Simulation summary

DFT-r2SCAN predicts that VRuO3 (space group R3c) has a largest atomic spin magnetic moment of 1.421 μB. DFT-PBE predicts that Na2Mn2AsSb (space group P4mm) (-2.4% uniaxial strain along [110]) has a largest atomic spin magnetic moment of 3.975 μB. DFT (LDA) predicts that NiP2GeSe6 (space group C2, no. 5) has a largest atomic spin magnetic moment of 1.054 μB. DFT-PBE gives C14 TiMn2 (biaxially strained by +2.4% in the (0001) plane) (remark: doubtful) a largest atomic spin magnetic moment of 0.652 μB. DFT-r2SCAN gives gadolinium yttrium antimonide (GdYSb2) (space group R-3m, no. 166) a largest atomic spin magnetic moment of 7.064 μB. DFT-r2SCAN gives strontium manganese vanadium oxide (SrMnV3O10) (space group P-1, no. 2) a largest atomic spin magnetic moment of 2.620 μB. PBE+U gives MnSb2F8 (space group P21/c, no. 14) a largest atomic spin magnetic moment of 4.680 μB. vdW-DF-C09 gives lead iron tantalate (space group Fm-3m, no. 225) (uniaxial [111] strain of +3%, laterally clamped) (remark: not the ground state) a largest atomic spin magnetic moment of 3.979 μB. When unstrained Pb2FeTaO6 (alloy, R3m) is measured, the ordered moment is 3.08 μB (for Fe, 10 K, neutron powder diffraction). DFT-PBE gives Ag2FeSnS4 (space group I-42m) a largest atomic spin magnetic moment of 3.125 μB. PBE+U gives cobalt thallium oxide (CoTl2O4) (space group Cmcm, no. 63) a largest atomic spin magnetic moment of 2.650 μB. HSEsol gives Ag2Co2AlGaO6 (space group Pmm2) (spins ferromagnetic) a largest atomic spin magnetic moment of 2.516 μB. DFT-PBEsol predicts that NaTiSi2O6 (space group C2/c) has a largest atomic spin magnetic moment of 0.857 μB. DFT-PBE predicts that the La-Ni-Zn compound LaNi8Zn3 (space group I41/amd, no. 141) has a largest atomic spin magnetic moment of 0.000 μB. DFT-r2SCAN predicts that monoclinic gadolinium oxide (biaxially strained by -2.4% in the (001) plane) has a largest atomic spin magnetic moment of 6.752 μB. DFT-r2SCAN gives mariinskite (beryllium chromite) a largest atomic spin magnetic moment of 2.970 μB. In the lab, BeCr2O4 (Pnma) shows an ordered moment of 1.55 μB (for Cr, 4.2 K, Cr I site). DFT-HSE06 predicts that molybdenum chromium oxide (MoCr3O8) (space group Cmmm, no. 65) (at 6 GPa) has a largest atomic spin magnetic moment of 2.764 μB. PBE+U predicts that KCoGe2O6 (space group C2/c) has a largest atomic spin magnetic moment of 3.060 μB. BLYP gives Sr2GeVO6 (space group P-3m1) a largest atomic spin magnetic moment of 0.924 μB. DFT-PBE predicts that vanadium nickel germanide (V6Ni16Ge7) (space group Fm-3m, no. 225) has a largest atomic spin magnetic moment of 1.170 μB. r2SCAN+rVV10 gives VCoP2S6 (space group C2, no. 5) a largest atomic spin magnetic moment of 2.174 μB. DFT-PBE gives Ba2CaIrO6 (space group Fm-3m) (remark: not the ground state) a largest atomic spin magnetic moment of 1.130 μB. SCAN predicts that manganese selenide (space group I-4m2, no. 119) has a largest atomic spin magnetic moment of 4.173 μB. PBE+U predicts that Sr4Ni6TeO16 (space group Fmm2) has a largest atomic spin magnetic moment of 2.040 μB. HSE03 gives lithium cobalt oxide (LiCo2O4) (space group Imma, no. 74) a largest atomic spin magnetic moment of 2.973 μB. DFT-r2SCAN gives cesium lithium iron oxide (CsLi7Fe2O6) (space group C2/m, no. 12) a largest atomic spin magnetic moment of 3.500 μB. DFT (LDA) predicts that LaBiFe2O6 (space group R3) (-1% biaxial strain in the (0001) plane) has a largest atomic spin magnetic moment of 3.845 μB. DFT-PBE predicts that SrAsFeSnO6 (space group R3, no. 146) has a largest atomic spin magnetic moment of 3.938 μB. DFT-PBE predicts that VCrSi4 (space group P2) has a largest atomic spin magnetic moment of 0.000 μB. DFT-r2SCAN predicts that BaMn2Bi2 (space group I4/mmm) (+3.6% biaxial strain in the (100) plane, other dimensions held) has a largest atomic spin magnetic moment of 4.198 μB. When unstrained BaMn2Bi2 (ThCr2Si2-type, I4/mmm) is measured, the ordered moment is 3.83 μB (single crystal, for Mn, 4 K, single-crystal neutron diffraction). PBE+U gives Li5Fe2Mn5O12 (space group C2) a largest atomic spin magnetic moment of 4.390 μB. PBE+U predicts that VO (space group R-3m) (-1% uniaxial strain along [0001]) has a largest atomic spin magnetic moment of 2.486 μB, a strain energy per atom of 0.500 meV per atom and a uniaxial tensile stress (negative in compression) of -1.530 GPa. DFT-PBE predicts that Y2Ni12P7 (space group P-6) has a largest atomic spin magnetic moment of 0.000 μB.